| crystal | space group | system | method | remark | result | experiment |
|---|---|---|---|---|---|---|
| Ni₄Pt₇ | No. 2 | - | DFT (r2SCAN) | - | net spin moment 0.57 μ_B/atom | - |
| Y₂O₂(O₂) | No. 12 | - | AMSET without the carriers' screening of phonons (r²SCAN's bands fitted to HSE06's, with spin-orbit coupling) | - | fraction of hole scattering due to polar phonons in the pure crystal at 600 K 94 %; AMSET p-type PF_best/PF_worst at 600 K and the optimal doping for the best axis 6.2; (S²σ)_max for hole doping along the highest-PF axis (AMSET, T = 600 K) 5.6 μW/(cm K²); p-type conductivity at p = 10¹⁹ cm⁻³ and 600 K (AMSET) 2 S/cm; hole mobility at p = 10¹⁹ cm⁻³ and 600 K (AMSET) 1 cm2/V·s | - |
| LiLa₃Ir₈ | No. 160 | - | DFT (r2SCAN) | - | ΔEf -0.61 eV atom⁻¹ | - |
| BaO₃ | No. 41 | - | r²SCAN+rVV10 | - | volume 16.4 Å3/atom | - |
| double perovskite Sr₂EuSbO₆ | - | - | Boltzmann equation in r²SCAN | - | relative coherence contribution to the lattice thermal conductivity at room temperature (BTE, r2SCAN) 12.70 %; mean relative spectral width of the phonon modes at room temperature from Boltzmann transport theory at the r²SCAN level 2.82 % | - |
| Fe7Pt6 | R-3m | - | DFT (r2SCAN) | - | volume 13.5 Å3/atom | - |
| SrWN₃ | No. 12 | - | DFT (r2SCAN) | - | ΔEf -0.80 eV atom⁻¹ | - |
| MgBe2Te3 | Cmc21 | - | hybrid DFT (HSE06) | - | computed min. direct gap 3.37 eV | - |
| Zn₄BeS₅ | No. 119 | - | hybrid DFT (HSE06) | - | volume 18.8 Å3/atom | - |
| BaMo₂(PO₄)₃ | No. 9 | - | r²SCAN+U | - | volume 14.2 Å3/atom | BaMo2(PO4)3 (R-3c): volume 13.52 Å³/atom (diffraction) |
| lithium bromide | No. 225 | temperature: 300 | Boltzmann equation in PET-MAD, on a structure that the potential relaxed and DFT didn't | - | mean frequency-normalised phonon linewidth at room temperature from MLIP-based Boltzmann transport 36.88 % | - |
| ZrSi₂O₆ | No. 15 | - | DFT (r2SCAN) | - | ρ_calc 3.50 g/cm³; energy relative to competing phases 58 meV/atom; E_coh 6.79 eV atom⁻¹ | - |
| stannite CuZn₂InSe₄ | - | - | AMSET without the carriers' screening of phonons (r²SCAN's bands fitted to HSE06's, with spin-orbit coupling) | - | Seebeck coefficient calculated with AMSET at 900 K and an electron concentration of 10¹⁹ cm⁻³ -188 μV K⁻¹; electron POP scattering rate at 900 K (undoped crystal) 76.9 per ps; fraction of electron scattering due to polar phonons in the pure crystal at 900 K 94 % | - |
| Ir3Ge7-type trimolybdenum heptaantimonide | - | - | DFT (r2SCAN) | - | second-highest principal plasma energy divided by the highest 1; α_sol (flat surface) 52 %; T_vis (daylight, 200 nm thick film) 0.00 %; plasmonic figure of merit −ε′/ε″ at 555 nm 0.00; reflectivity at 555 nm 54 %; reflectance difference between polarizations at 555 nm 0 points | - |
| K₂GeSe₃ | No. 2 | - | derived from AMSET without the carriers' screening of phonons (r²SCAN's bands fitted to HSE06's, with spin-orbit coupling), and from the phonons' Boltzmann equation (r²SCAN+rVV10) | - | peak n-type ZT at 900 K with the lattice thermal conductivity scaled from 300 K 0.348 | - |
| BaTi(PO₄)₂ | No. 15 | - | DFT (r2SCAN) | - | net spin moment 0.00 μ_B/atom | - |
| black dioptase (copper(II) metasilicate) | No. 148 | - | r²SCAN+U | - | compression modulus 89 GPa | - |
| GaAl₂Te₃ | No. 12 | - | G0W0 from r²SCAN | - | fast impact-ionisation onset E_onset (electrons, G0W0) 5.18 eV; computed Eg (G0W0, as used in the ionization rates) 2.42 eV; G0W0 onset of fast hole-initiated impact ionisation 5.0 eV; G0W0 electron lifetime at 15 eV above the CBM 0.48 fs | - |
| BaBe2(BO3)2 | Fddd | - | DFT (r2SCAN) | - | computed VBM–CBM gap 6.26 eV | - |
| Mg5VN5 | Pbcm | - | DFT (r2SCAN) | - | shear modulus 72 GPa; E-modulus 181 GPa | - |
| Dy₂Pd₂Ga | No. 71 | - | DFT (r2SCAN) | - | compression modulus 104 GPa | - |
| MgB₂C₂ | No. 58 | - | Boltzmann equation in r²SCAN | - | relative coherence contribution to the lattice thermal conductivity at room temperature (BTE, r2SCAN) 0.59 %; ratio of maximum to minimum directional lattice thermal conductivity at room temperature from the Boltzmann transport equation with the r2SCAN functional 6.64; lattice thermal conductivity along the least conductive direction at room temperature (BTE, r2SCAN) 12.38 W/(m·K); mean relative spectral width of the phonon modes at room temperature from Boltzmann transport theory at the r²SCAN level 0.85 %; directionally averaged lattice thermal conductivity κL at room temperature from the r2SCAN phonon BTE 48.92 W/(m·K); direction-averaged κL (r2SCAN, 300 K, 20 nm grains) 19.87 W/(m·K) | - |
| double perovskite Sr₂AlSbO₆ | - | - | DFT (r2SCAN) | - | ΔEf -2.79 eV atom⁻¹ | - |
| TiW | No. 65 | - | DFT (r2SCAN) | the magnetic order is undecided | maximum magnetic moment on an individual atom 0.10 Bohr magnetons; magnetization 0.05 T; magnitude of the spin polarisation of the Fermi-level density of states 3 %; energy of the lowest non-ferromagnetic order relative to the ferromagnetic state 0.0 meV per magnetic atom | - |